At the DFT (r2SCAN) level, MnRh2Al3 (P4/mmm) (+2% biaxial strain in the (110) plane) shows a volume of 13.7 Å³/atom.

At the MACE-MPA-0 (machine-learned potential) level, YbIn2Sb2 (P-3m1) shows a volume of 31.6 Å³/atom.

According to hybrid DFT (HSE06), Nb2Ni (I4/mcm) has a volume of 15.4 Å³/atom.

At the rigid-ion Morse (force field) level, ordered Si0.5Ge0.5O2 (Pnc2) shows a volume of 9.1 Å³/atom.

As measured, ScKS2 (R-3m) has a volume of 22.76 Å³/atom (292 K, diffraction). According to MS-PBEl, ScKS2 (R-3m) has a volume of 23.9 Å³/atom.

According to hybrid DFT (HSE06), ordered TlAuSe1.5S0.5 (Amm2) (+1.2% uniaxial strain along [010]) has a volume of 28.0 Å³/atom.

According to rMS-RPBEl, Pb3Sn2S2Se3 (R3m) (-1.5% biaxial strain in the (11-20) plane) has a volume of 27.3 Å³/atom.

According to TM, CoNi (Pm-3m) has a volume of 10.7 Å³/atom.

According to r2SCAN+rVV10, Hf2Sn (Cmmm) has a volume of 21.3 Å³/atom.

In experiments on unstrained MgO (Fm-3m), the volume is 9.34 Å³/atom (296 K, diffraction). According to WC, MgO (Fm-3m) (+0.75% uniaxial strain along [111]) has a volume of 9.4 Å³/atom.

According to r2SCAN+rVV10, PtPbPO6 (P312) has a volume of 11.8 Å³/atom.

According to r2SCAN+rVV10, CuAgCoBr4 (I-4) (+3% uniaxial strain along [110]) has a volume of 26.6 Å³/atom.

According to PET-OMat-S (machine-learned potential), MoAlO4 (Cmmm) (remark: doubtful: it relaxed to a cell whose proportions differ from the given one's by over 8%) has a volume of 10.3 Å³/atom.

At the SCAN level, ordered Cd0.5Mg0.5S0.25Te0.75 (P3m1) shows a volume of 31.3 Å³/atom.

At the DFT-PBEsol level, ordered Mg0.5Hg0.5SnAs1.5P0.5 (P1) (+1.5% biaxial strain in the (001) plane) shows a volume of 27.3 Å³/atom.

At the HISS level, MnNiCu2 (I4/mmm) shows a volume of 12.9 Å³/atom.

According to BEEF-vdW, Y6AlSn (P4/mmm) has a volume of 27.7 Å³/atom.

According to r2SCAN+D3(BJ)-ATM, RhPtZnIn (Pmmm) has a volume of 15.3 Å³/atom.

At the DFT (r2SCAN) level, MoN2 (P63/mmc) shows a volume of 9.5 Å³/atom.

At the DFT-PBEsol level, ordered Cs0.5K0.5SbS0.5Se1.5 (P1) (-2.25% biaxial strain in the (001) plane) shows a volume of 34.2 Å³/atom.

At the MS1 level, Cd3S2Te (Imm2) shows a volume of 28.6 Å³/atom.

At the PET-OMat-S (machine-learned potential) level, ordered CdSnAs0.5Sb1.5 (C2) shows a volume of 34.6 Å³/atom.

At the DFT-PBEsol level, BaMgPt2In (F222) shows a volume of 22.8 Å³/atom.

At the DFT (LDA) level, ordered GeSe0.5S0.5 (Pmc21) (remark: doubtful: it relaxed to a cell whose proportions differ from the given one's by over 8%) shows a volume of 20.4 Å³/atom.

At the DFT (r2SCAN) level, La3FeGe (P4mm) shows a volume of 27.4 Å³/atom.

At the DFT-PBEsol level, ordered Mg3In0.5Al0.5 (P4/mmm) shows a volume of 21.4 Å³/atom.

According to PET-OMat-S (machine-learned potential), AcAg2BS4 (I222) (-3.6% uniaxial strain along [100]) has a volume of 20.1 Å³/atom.

According to DFT (r2SCAN), Sb4BNAs4 (I-4) has a volume of 22.6 Å³/atom.

At the r2SCAN+rVV10 level, PdPtNi2GeSi (P4mm) (-2.4% uniaxial strain along [110]) shows a volume of 12.8 Å³/atom.

According to hybrid DFT (HSE06), Fe8SbAs2P (Imm2) (remark: doubtful: the cell isn't fully relaxed) has a volume of 15.2 Å³/atom.

At the optPBE-vdW level, NiSnO3 (R-3) shows a volume of 11.6 Å³/atom.

According to HSEsol, Ta4CuAg3Al4 (P2/m) has a volume of 15.5 Å³/atom.